According to PET-OMat-S (machine-learned potential), monoclinic Pb3Sn2Se2Te3 in C2/m (remark: without LO-TO splitting) has an ω_max(Γ) of 117 1/cm.
At the DFT-HSE06 level, orthorhombic Ga2AlAs3 in Cmc21 (Cmc21 ordering, 56% unlike pairs) shows a volume per atom of 22.9 A^3/atom.
According to DFT-r2SCAN, trigonal Ba2SrZr2SnO9 in P-3m1 has a me* of 0.80 m₀.
At the HSEsol level, tetragonal TaW4Cr4 in I4/mmm ((001) biaxial strain, ε = +2%) shows a theoretical electronic band gap of 0.00 eV.
According to rVV10, triclinic SnPbCd2Br4I4 in P-1 ((100) biaxial strain, ε = +1.5%) has a me* of 0.33 m₀.
At the DFT-PBEsol level, wurtzite-derived Zn2PN3 (+2% biaxial (001) strain at constant perpendicular cell length) shows a strain energy of 10.18 meV atom⁻¹ and a direction-averaged in-plane stress σip (positive for tension) of 8.365 GPa.
According to DFT-PBEsol, tetragonal TiCo4Al3 in I4/mmm (at p = 6 GPa) has an electronic density of states near the Fermi level (within about 0.2 eV) of 0.679 states/eV per atom, an electron spin polarization in an energy window around EF of 31.62 % and a maximum atom-resolved spin moment of 0.200 Bohr magnetons.
At the SOGGA level, tetragonal URuGa5 in P4/mmm shows a magnetic moment of 0.00 Bohr magnetons per atom.
At the DFT-PBEsol level, tetragonal Fe5Pt4Ni4 in I4/m shows a magnetic moment of 1.36 Bohr magnetons per atom.
At the DFT-r2SCAN level, EuRu2SiP in I4mm shows a magnetic moment of 1.35 Bohr magnetons per atom.
At the HSE06+D3(BJ) level, tetragonal Na2Sc2SbCl5 in I4/mmm (at p = 1 GPa) shows a theoretical electronic band gap of 0.43 eV.
At the optPBE-vdW level, monoclinic ZnPtBi2O8 in P2/m (remark: doubtful: it includes the strain energy of another functional's geometry) shows a heat of formation of -0.97 eV per atom.
According to DFT (LDA), orthorhombic TlInCdGeSe4 in I222 has a theoretical minimum direct energy gap of 0.233 eV.
According to DFT-PBEsol, tetragonal scheelite BiVO4 in I41/a has a volume per atom of 12.6 A^3/atom. When BiVO4 (Pbcn) is measured, the volume is 13.51 Å³/atom (diffraction).
According to DFT-PBEsol, monoclinic Sr3V2O8 in C2 has a volume per atom of 13.8 A^3/atom. In experiments on Sr3V2O8 (R-3m), the volume is 14.10 Å³/atom (diffraction).
At the DFT-PBEsol level, rhombohedral MgGa2HfO6 in R3 (uniaxial strain ∥ [0001]: -1.5%) shows a strain energy of 1.700 meV atom⁻¹ and a uniaxial stress (tension positive) of -3.205 GPa.